DFT results

Hf₄SnZr₃ (#25), neutral vacancy on the Zr sublattice (V_Zr) (site 3 of 3), 32-atom cell, from the pure elements
functional: MACE-MPA-0 (machine-learned potential)
formation energy: 1.81 eV

O₆PbSrTi₂ (#99), Cl-on-O substitution (Cl_O) (4-fold site), 16.7% Cl
functional: HSE06
calculated ε(lowest unoccupied) − ε(highest occupied): 1.573 eV
net magnetic moment of the simulation cell (spin only): 1 μ_B
largest on-site spin moment: 0.842 μ_B

TiCuAl3 (P3m1)
functional: PET-OMat-S (machine-learned potential)
K0: 91 GPa

lithium cuprate (#71)
functional: PBE
lattice constant a: 2.905 Å
lattice constant b: 3.721 Å
lattice parameter c: 9.325 Å
lab value: a = 3.659, b = 2.863, c = 9.395 Å (powder XRD, on the paper's own axes)

BaC₂MgO₆ (#166), (11-20) facet, 7.6 Å film
functional: PBE
conduction band minimum below the vacuum level: 2.57 eV

Al4GeO8 (C2/m)
functional: LDA
calculated largest Eg near the Fermi energy: 3.603 eV
calculated ε(lowest unoccupied) − ε(highest occupied): 3.603 eV

Pb2O3 (P21/c), (010) surface, 5.8 Å film
functional: PBE
valence band maximum below the vacuum level: 5.65 eV

CoNiSi₄ (#12), (001) facet, 6.4 Å film
functional: PBEsol
surface formation energy: 2.02 J/m2

Ga₂PtZr₆ (#189), neutral vacancy on the Zr sublattice (V_Zr) (14-fold site), 27-atom cell
functional: PBE
DOS within ~0.4 eV of EF: 1.066 states/eV per atom

Ni₅Pd (#12), (100) facet, 18.6 Å film
functional: EAM (force field)
surface formation energy: 1.72 J/m2

FeNbSe₄ (#187), Ni-on-Fe substitution (Ni_Fe), 1 in 4
functional: rev-vdW-DF2
energy of substitution: 0.44 eV

Au4Ga2Sn4BiSb (P-42m)
functional: PBEsol
D_calc: 10.02 g/cm³
average distance from each atom to its closest neighbor: 2.817 Å
lattice constant a: 6.601 Å
lattice parameter c: 6.592 Å
average distance from Sb to its 10 nearest neighbors: 3.140 Å
average distance from Bi to its 10 nearest neighbors: 3.173 Å